DFT results

Experiment gives MnPd (Pm-3m) a volume of 15.63 Å³/atom (diffraction). MnPd (space group Pm-3m, No. 221) was studied in revTPSS, where its volume equals 14 Å³/atom.